{"compound": "tetragonal silver gallium telluride (AgGaTe₂)", "space_group": "I4̄2d", "system": "(1 1 0) surface plane, d_slab = 4.5 Å", "method": "DFT-PBEsol", "conduction band minimum below the vacuum level [eV]": 3.78}
{"compound": "rock-salt PbSe", "space_group": "Fm-3m", "system": "(001) surface, 18.6 Å film", "method": "DFT-PBE", "average nearest-neighbour interatomic distance [Å]": 2.937, "film thickness (nucleus to nucleus) [Å]": 15.48, "shortest nearest-neighbor distance [Å]": 2.896}
{"compound": "monoclinic ordered Si₀.₅Ge₂.₅N₄", "space_group": "Pm", "system": "Ga_Ge (site 5 of 5), 1/10 substitution", "method": "DFT-PBEsol", "theoretical electronic gap between occupied and empty levels [eV]": 0.000}
{"compound": "rhombohedral lithium gadolinium selenide (LiGdSe₂)", "space_group": "R3̄m", "system": "Gd_Li[0], 28-atom supercell", "method": "DFT-PBEsol", "remark": "doubtful", "net μ_spin per cell [μB]": 55.4, "maximum atom-resolved spin moment [μB]": 6.868}
{"compound": "rhombohedral manganese sulfide (MnS)", "space_group": "R3̄m", "system": "V_Mn[0], manganese-rich, 28 atoms/cell", "method": "r2SCAN+rVV10", "remark": "doubtful: it includes the strain energy of another functional's geometry", "defect formation energy [eV]": 2.88}
{"compound": "In2SbBi", "system": "(11-20) film, about 7 Å thick ({110} on the underlying cubic axes), with As for the outermost Bi", "method": "DFT (LDA)", "conduction band minimum below the vacuum level [eV]": 4.62}
{"compound": "RuIr", "space_group": "P-6m2", "system": "(11-20) surface, 8.1 Å film", "method": "PET-MAD-S 1.6 (machine-learned potential)", "E_surf [J/m^2]": 3.33}
{"compound": "tetragonal ordered CdS₀.₅Se₀.₅ (1 0 0) surface", "space_group": "P4/nmm", "system": "d_slab = 10.0 Å", "method": "DFT (LDA)", "remark": "doubtful: it includes the strain energy of another functional's geometry", "E_surf [J/m^2]": 0.70}
{"compound": "TiAl", "space_group": "P-6m2", "system": "(11-20) surface, 5.7 Å film", "method": "MACE-MPA-0 (machine-learned potential)", "E_surf [J/m^2]": 1.54}
{"compound": "VO₂(R)", "system": "(0 0 1) surface plane, d_slab = 7.0 Å", "method": "DFT-r2SCAN", "E_vac − E_F [eV]": 5.06, "measured": "VO2 (P21/c): work function = 4.81 eV"}
{"compound": "zinc-blende BP (1 1 0) surface", "space_group": "F4̄3m", "system": "d_slab = 11.2 Å", "method": "DFT-HSE06", "theoretical direct band gap [eV]": 1.971, "measured": "BP (F-43m): smallest direct gap = 4.25 eV (film, photo- and electroreflectance)"}
{"compound": "rhombohedral indium gallium zinc oxide (InGaZnO₄)", "space_group": "R3m", "system": "V_In[0], 28-atom supercell, referenced to the pure elements", "method": "DFT-PBEsol", "defect formation energy [eV]": 8.74}
{"compound": "IrCu3Al8", "space_group": "C222", "system": "Zn substituting for Al (next to 11 Al, 2 Cu and 2 Ir), 12.5% Zn", "method": "DFT-PBE", "lattice parameter along the a axis [Å]": 4.926, "b-axis lattice constant [Å]": 8.607, "c lattice constant [Å]": 8.625, "⟨d⟩ from the doped site to its 15 NNs [Å]": 2.962, "per-atom volume change ΔV/V_0 [%]": 0.003}
{"compound": "hexagonal intermetallic WPb₂ (0001) surface", "space_group": "P6₂22", "system": "d_slab = 10.2 Å", "method": "DFT-PBE", "average nearest-neighbour interatomic distance [Å]": 2.884, "film thickness (nucleus to nucleus) [Å]": 8.220, "shortest nearest-neighbor distance [Å]": 2.727}
{"compound": "tetragonal ordered PbHf₀.₅Ti₀.₅O₃", "space_group": "P4mm", "method": "DFT-r2SCAN", "lattice parameter along the a axis [Å]": 5.653, "crystal density [g/cm³]": 9.097, "average nearest-neighbour interatomic distance [Å]": 2.049, "mean separation ⟨d⟩ between titanium and its 5 closest neighbors [Å]": 1.934}
{"compound": "GaAl5As6", "space_group": "C2/m", "system": "(100) surface, 20.0 Å film", "method": "DFT-r2SCAN", "remark": "doubtful: it includes the strain energy of another functional's geometry", "E_surf [J/m^2]": 0.62}
{"compound": "triclinic ordered In₃Ga₀.₅Al₁.₅BSb₆", "space_group": "P1", "method": "MACE-MPA-0 (machine-learned potential)", "Hill-averaged shear modulus G_H [GPa]": 18.83, "aggregate Young's modulus Y (VRH) [GPa]": 49.78, "maximum phonon frequency at Γ (simulation cell) [1/cm]": 422.2, "In₂GaAlSb₄–In₂BAlSb₄ mixing energy (Cm endmembers as reference) [meV atom⁻¹]": -2.212}
{"compound": "orthorhombic HgGeSe₂", "space_group": "Pmn2₁", "method": "DFT-PBEsol", "mean atomic volume [A^3/atom]": 23.4}
{"compound": "monoclinic ordered Hf₀.₅Zr₀.₅O₂", "space_group": "P2₁/c", "method": "DFT (LDA)", "theoretical band gap [eV]": 3.52}
{"compound": "trigonal PtAsBr", "space_group": "P3m1", "system": "atomically thin sheet, thickness of 3 layers", "method": "PBE+D3(BJ)", "average nearest-neighbour interatomic distance [Å]": 2.548, "z_max − z_min of the atomic positions [Å]": 14.95, "mean interlayer d-spacing [Å]": 5.951}
{"compound": "monoclinic ordered InSe₀.₇₅S₀.₂₅", "space_group": "Cm", "system": "atomically thin sheet, thickness of 2 layers", "method": "r2SCAN+rVV10", "remark": "doubtful", "E_vac − E_VBM [eV]": 5.96}
{"compound": "Al2CS", "space_group": "P3m1", "system": "Ga substituting for Al (4-fold site), 1 in 18", "method": "DFT-PBEsol", "remark": "doubtful", "mean separation between the doped site and its nearest neighbour (NN) [Å]": 1.957}
{"compound": "rhombohedral ordered YSc₀.₅Al₀.₅N₂ (112̄0) surface", "space_group": "R3m", "system": "d_slab = 8.1 Å", "method": "DFT-PBEsol", "E_vac − E_VBM [eV]": 3.08}
{"compound": "tetragonal Hf₂MgN₃I", "space_group": "P4/mmm", "system": "V_N[0] (6-fold site), 28-atom supercell, referenced to the pure elements", "method": "SevenNet-0 (machine-learned potential)", "defect formation energy [eV]": 3.24}
{"compound": "costibite (CoSbS)", "system": "(1 0 0) surface plane, d_slab = 7.2 Å", "method": "DFT-r2SCAN", "E_vac − E_F [eV]": 4.89}
{"compound": "rhombohedral ordered AlP₀.₅As₀.₅", "space_group": "R3m", "system": "P_As[0], 64-atom supercell", "method": "DFT-r2SCAN", "theoretical largest gap near E_F [eV]": 1.740, "theoretical electronic gap between occupied and empty levels [eV]": 1.740}
{"compound": "orthorhombic intermetallic MnFePdNi", "space_group": "Ama2", "method": "DFT-PBE", "magnetic moment [μB/atom]": 1.89}
{"compound": "orthorhombic intermetallic TaW₃Mo (0 1 0) surface", "space_group": "Fmm2", "system": "d_slab = 4.5 Å", "method": "DFT-r2SCAN", "average nearest-neighbour interatomic distance [Å]": 2.601, "film thickness (nucleus to nucleus) [Å]": 2.361, "shortest nearest-neighbor distance [Å]": 2.546}
{"compound": "orthorhombic PdPtGeSi", "space_group": "Pmc2₁", "method": "SevenNet-l3i5 (machine-learned potential)", "lowest zone-center optical phonon frequency (negative if imaginary) [1/cm]": 42.36}
{"compound": "tetragonal gold oxide (AuO₂)", "space_group": "I4₁/amd", "system": "(0 0 1) surface plane, d_slab = 9.5 Å", "method": "SevenNet-l3i5 (machine-learned potential)", "E_surf [J/m^2]": 1.16}
{"compound": "rhombohedral ordered In₀.₅Ga₀.₅AlO₃", "space_group": "R3", "method": "r2SCAN+D4", "Hill-averaged shear modulus G_H [GPa]": 110.9, "aggregate Young's modulus Y (VRH) [GPa]": 286.0, "maximum phonon frequency at Γ (simulation cell) [1/cm]": 711.8, "ν_H": 0.289, "polycrystalline P-wave velocity [km/s]": 8.079, "speed of sound (shear waves, polycrystal) [km/s]": 4.398}
{"compound": "orthorhombic intermetallic NbW₂Mo₂", "space_group": "Fmmm", "method": "MACE-MPA-0 (machine-learned potential)", "lowest zone-center optical phonon frequency (negative if imaginary) [1/cm]": 80.84}